| Crystal | Space group | System | measured | Method | Remark | Highest spin moment of any atom [μ_B] |
|---|---|---|---|---|---|---|
| Gd2RuSn2 intermetallic | C2/m | - | - | PBE+U | - | 7.000 |
| EuSr3Ti4O12 | P4/mmm | - | - | PBE+U | - | 6.680 |
| samarium sulfide (Sm2S3) | Pnma | - | - | r2SCAN meta-GGA | - | 5.172 |
| strontium manganese vanadium oxide (SrMnV2O8) | P2_1/m | - | - | r2SCAN meta-GGA | - | 2.770 |
| cobalt nickel fluoride (CoNiF4) | Cmmm | shear strain of +3.6% between the [001] and [010] directions | - | optB88-vdW | - | 2.581 |
| orthorhombic InVO4 | - | - | - | r2SCAN meta-GGA | - | 0.000 |
| zirconium cobalt germanide (ZrCoGe) | Pnma | - | - | GGA-PBE | - | 0.000 |
| barium lanthanum ruthenium oxide (Ba2LaRuO6) | R-3 | - | Ba2LaRuO6 (P-1): ordered moment = 1.96 μB (powder, for Ru, neutron diffraction) | mBJ | - | 2.123 |
| tin cobalt zirconium germanide (SnCoZr2Ge3) | Cmcm | - | - | GGA-PBE | - | 0.000 |
| RuFeAl2 | P4/mmm | at 2 GPa | - | r2SCAN meta-GGA | doubtful | 2.013 |
| lithium cobalt oxide (Li14Co2O9) | P-3 | - | - | PBE+U | - | 2.590 |
| manganese chromium oxide (Mn2Cr3O8) | P6_3mc | - | - | PBE+U | - | 4.470 |
| spinel LiCr2O4 | - | keeping the LiMo2O4 lattice | - | GGA-PBEsol | - | 2.447 |
| rubidium manganese aluminum fluoride (RbMnAlF6) | Imma | - | - | r2SCAN meta-GGA | - | 4.630 |
| silver iron oxide (AgFe11O17) | Cm | - | - | r2SCAN meta-GGA | - | 4.050 |
| manganese bismuth sulfide (MnBi2S4) | - | free-standing 2D crystal, isotropic in-plane strain of -1% | - | AM05 | - | 4.445 |